{"compound": "Mn₃Ir₅(111) surface", "space_group": "Cmmm", "method": "DFT (r2SCAN)", "γ_surf [J m⁻²]": 2.62}
{"compound": "high-temperature clinoenstatite (MgSiO3)", "space_group": "C2/c", "method": "HSE06, without spin-orbit coupling", "calculated bandgap of the photodiode absorber [eV]": 6.58}
{"compound": "chalcopyrite silver gallium telluride", "experiment": "band gap 1.32 eV", "method": "DD-r2SCANH with spin-orbit coupling", "calculated bandgap energy [eV]": 1.04}
{"compound": "Y₄Al₄O₁₁", "space_group": "P1", "method": "G0W0 from r2SCAN (with r2SCAN's spin-orbit coupling added)", "calculated G0W0+SOC direct band gap [eV]": 3.76, "calculated difference between the direct and fundamental band gaps (G0W0+SOC) [eV]": 0.21}
{"compound": "La₃GaO", "space_group": "Pm3̄m", "method": "r2SCAN+rVV10", "second-highest principal plasma energy divided by the highest": 1, "solar absorptance α_s (flat surface) [%]": 39, "visible light transmittance of a film 200 nm thick [%]": 0.00, "plasmonic quality factor −ε_1/ε_2 at 555 nm": 0.42, "reflectance (555 nm) [%]": 59, "reflectivity difference ΔR between polarisations at λ = 555 nm [points]": 0}
{"compound": "Zr3NiC", "space_group": "Cmcm", "method": "DFT (r2SCAN)", "calculated bandgap energy [eV]": 0.00}
{"compound": "Zn₂NiTa₂O₈", "space_group": "C2/c", "method": "r2SCAN+U", "thermal-conductivity-weighted median phonon mean free path Λ_50 at 300 K (Boltzmann transport, r2SCAN with Hubbard U) [nm]": 51.0, "four-phonon contribution to the total scattering rate of heat-carrying phonons at 300 K (BTE, r2SCAN+U) [%]": 6.2}
{"compound": "ZrPt", "space_group": "Cmcm", "experiment": "ZrPt (Pm-3m): volume 18.13 Å³/atom (diffraction)", "method": "DFT (r2SCAN)", "V/N [Å^3/atom]": 19.1}
{"compound": "Sr₅Mo₂N₇", "space_group": "P1̄", "method": "hybrid DFT (HSE06)", "calculated E_g^dir [eV]": 2.10, "crystallographic density D_x [g/cm3]": 4.85, "energy relative to the most stable decomposition products [meV per atom]": -10}
{"compound": "SnTaS2", "space_group": "P63/mmc", "experiment": "volume 20.49 Å³/atom (diffraction)", "method": "DFT (r2SCAN)", "V/N [Å^3/atom]": 21.0}
{"compound": "ordered Cd₀.₈Zn₀.₂S", "space_group": "Cmc2₁", "method": "DFT (r2SCAN)", "V/N [Å^3/atom]": 24.1}
{"compound": "Sr₉Ni₇O₂₁", "space_group": "R3̄c", "method": "r2SCAN+U, Reuss's bound at 300 K", "Reuss-averaged bulk modulus at 300 K from r2SCAN with a Hubbard U correction [GPa]": 109.3}